Crystal  Symmetry  Case  measured  Theory  Computed energy gap [eV]
thallium yttrium telluride TlYTe2  P63/mmc  -  -  HSE06  1.2
intermetallic Sr2Cu3  R-3m  -  -  r2SCAN  0.0
lithium metatitanate (Li2TiO3)  Cmc21  -  -  r2SCAN  4.5
AcMoBO6  P21  start: r²SCAN  -  GW (G0W0@r2SCAN)  6.2
chromium titanium fluoride CrTiF5  C2/c  -  -  r2SCAN  0.9
silver copper fluoride AgCuF3  Pnma  -  -  PBE  0.7
calcium tantalum oxide CaTa2O4  Pmc21  -  -  HSE06  2.1
copper gallium aluminum sulfide Cu2GaAlS4  I-4  -  -  HSE06  2.7
magnesium aluminum oxide Mg5Al2O8  R3m  -  -  r2SCANh  6.1
vanadium monoxide (VO)  P-62m  -  -  r2SCAN  0.1
CaGd2B6C3  R-3m  -  -  r2SCAN  0.0
NH4MnF3  P-4m2  -  -  r2SCAN+rVV10  3.2
MgMn4CoNi4  Amm2  -  -  r2SCAN  0.0
D019 Ti3In  P63/mmc  -  -  PBE  0.0
barium iron oxide Ba4FeO5  P4/nmm  -  -  r2SCAN+U  0.6
chromium thiophosphate (CrPS4)  C2/m  -  optical gap 1.4 eV (optical absorption edge)  HSE06  2.2